Computed values

With PET-OMat-S (machine-learned potential), we obtain for rutile SnO2 (P42/mnm) (at 15 GPa) a volume of 11.7 Å³/atom. Experiment gives SnO2 (P42/mnm) at ambient pressure a volume of 11.92 Å³/atom (diffraction).

With SCAN, we obtain for Ti6ZnGa (Pm-3) a volume of 15.8 Å³/atom.

With PBEsol, we obtain for BaLa2Au (P4mm) a volume of 33.6 Å³/atom.

Calculations on SnGe6Si (I-4) (+1% biaxial strain in the (001) plane) with r2SCAN yield a volume of 24.1 Å³/atom.

Calculations on half-Heusler TiPtGe (F-43m) (+3% biaxial strain in the (110) plane) with r2SCAN yield a volume of 18.1 Å³/atom.

Calculations on the V-Pt compound VPt$_{4}$ (I4/m) with PBEsol yield a volume of 14.5 Å³/atom.

Calculations on Mo$_{2}$CrS$_{2}$Se$_{4}$ (P3m1) (under biaxial strain of -1% in the (0001) plane) with LDA (remark: not the ground state; doubtful) yield a volume of 18.3 Å³/atom.

With BLYP, we obtain for SrZrP$_{2}$O$_{8}$ (P$\bar{3}$) a volume of 15.0 Å³/atom.

With HISS, we obtain for CsTlCaBrI$_{3}$ (Imm2) a volume of 45.7 Å³/atom.

Calculations on LaFClI (R3m) (under biaxial strain of -0.75% in the (0001) plane) with rVV10 yield a volume of 27.5 Å³/atom.

With r2SCAN, we obtain for Sc4AlGa3 (Cm) (at 5 GPa) a volume of 18.6 Å³/atom.

With r2SCAN, we obtain for VWCN (Pmn21) a volume of 9.5 Å³/atom.

Calculations on the Zr-Pd-Sn compound ZrPdSn (P6$_{3}$mc) with r2SCAN yield a volume of 20.3 Å³/atom. In experiments on ZrPdSn (F-43m), the volume is 21.05 Å³/atom (diffraction).

With r2SCAN, we obtain for the Rh-Cu compound Rh$_{2}$Cu$_{3}$ (R$\bar{3}$m) (under biaxial strain of +0.5% in the (0001) plane) a volume of 12.6 Å³/atom.

With PET-OMat-S (machine-learned potential), we obtain for InTaO$_{4}$ (indium tantalum oxide) (Cmmm) (+1% uniaxial deformation along [100]) a volume of 12.9 Å³/atom. Measurements on unstrained InTaO4 (P2/c) find a volume of 11.98 Å³/atom (diffraction).

With r2SCAN, we obtain for the Y-Ni-Ga compound Y$_{2}$Ni$_{2}$Ga (Immm) (under biaxial strain of -0.75% in the (001) plane) a volume of 18.3 Å³/atom.